Within HSE06 with spin-orbit coupling, PtMgTe2Br2 (P3m1, trigonal) is found to have a bandgap calculated using HSE06 with SOC of 0.53 eV, a HSE06 spin-splitting energy ΔE at the VBM of 0.000 meV, a HSE06 valence-band-edge Rashba constant of 0.00 eV Å, a conduction-band-edge spin splitting calculated with HSE06 of 3 meV, a HSE06 VBM valley splitting of 0.000 meV and an Eg^dir − Eg (HSE06+SOC) of 0.87 eV.
As measured, HgSO4 (Pmn21) has a formation enthalpy of -707.4 kJ/mol (powder, standard thermochemical table). Within r2SCANh, HgSO4 (I41/amd, tetragonal) is found to have an E_f of -1.08 eV/atom.
Within PBE, Nb4B3C (Cmcm, orthorhombic) is found to have a magnetization M of 0.00 μB per atom.
Within r2SCAN+rVV10, AgMn2GaSe4 (Pmn21) is found to have a magnetization M of 0.00 μB per atom.
Within r2SCAN, Si5O8Br4 (I-4, tetragonal) is found to have a V/N of 24.6 A^3/atom.
Within r2SCAN+U, ZnCoW2O8 (P2) is found to have a maximum local magnetic moment of 2.62 μ_B, a saturation magnetization of 0.00 T and an energy advantage of parallel spin alignment over the best alternative arrangement of -1 meV per magnetic atom.
Within PBE, ordered CsI0.25Br0.75 (Pm-3m, cubic) is found to have a mass density of 3.50 g/cm3, a formation energy with respect to competing phases of 11 meV per atom and a cohesive energy of 2.78 eV/atom.
Within r2SCAN+rVV10, BiBaLi (P63/mmc, hexagonal) is found to have a magnetization M of 0.00 μB per atom.
Within PBE, Co5H3 (C2/m, monoclinic) is found to have a magnetization M of 0.84 μB per atom.
Within HSE06, PbAg2O2 (C2/c, monoclinic) is found to have a calculated minimum direct band gap of 2.49 eV.
Experimentally, CoO (Fm-3m) has a Néel temperature of 291 K (bulk). Within r2SCAN+U fit to orders, Monte Carlo, rock-salt CoO (Fm-3m) is found to have a T_N (fit to magnetic configurations) of 283 K.
Within r2SCAN+U, NiVO5P (C2/c, monoclinic) is found to have a V/N of 10.9 A^3/atom.
Within r2SCAN, Sn3Cu3Sc2 (P63/mcm, hexagonal) (treated as non-magnetic) is found to have an E_f of -0.28 eV/atom.
MgPo (F-43m, cubic) was studied in r2SCAN+rVV10, where its shear modulus equals 11 GPa and its Young's modulus E equals 30 GPa.
Within r2SCAN+U+rVV10, VBrCl (Pbcm, orthorhombic) is found to have an E_f of -1.26 eV/atom.
HfSrTeO6 (P312, trigonal) was studied in HSE06, where its calculated band gap equals 4.70 eV.